PuSi (plutonium monosilicide) in Pnma; DFT-r2SCAN; net spin moment: 2.91 μ_B/atom [measured: saturation moment per atom 0.165 μB (saturation magnetisation)]
Co<sub>9</sub>WTi<sub>2</sub> in R3m, neutral Ti on the Co site (TiCo) (site 1 of 3), vs. pure elements, 36 atoms/cell; MS-PBEl (remark: doubtful: it includes the strain energy of another functional's geometry); energy of formation: 0.55 eV
Ti<sub>2</sub>HfO in Cmmm; DFT-HSE06; density of states N(E) averaged over approximately E<sub>F</sub> ± 0.2 eV: 0.373 states/eV per atom; ⟨v<sub>F</sub>⟩: 4.394 10⁵ m/s
W2FeB2 in P4/mbm, Al substituting for B, 1 in 12; PBEsol+DMFT; largest paramagnetic-state d-shell local moment at long times: 1.562 μB; largest equal-time local magnetic moment of any d shell: 2.157 μB
Sn<sub>4</sub>Pd<sub>2</sub>Sb(10-11) surface in R-3m, thickness t = 7.7 Å; DFT-r2SCAN; average distance from each atom to its closest neighbor: 2.768 Å; film thickness t from the outermost nuclear positions: 6.753 Å; minimum atomic pair distance r<sub>min</sub>: 2.692 Å
CrGe<sub>2</sub>F<sub>6</sub> in P-1; LDA+U; maximum spin magnetic moment on a single atom: 3.816 μB
AlSc<sub>2</sub>Y(110) surface in P4mm, thickness t = 11.7 Å; DFT-r2SCAN; average distance from each atom to its closest neighbor: 3.012 Å; film thickness t from the outermost nuclear positions: 9.780 Å; minimum atomic pair distance r<sub>min</sub>: 2.856 Å
In3AlN4 in Pmn21, neutral In-on-Al antisite, 32-atom cell; DFT-HSE06; calculated widest band gap in the vicinity of the Fermi level: 1.303 eV; calculated E<sub>gap</sub> (HOMO-LUMO): 1.303 eV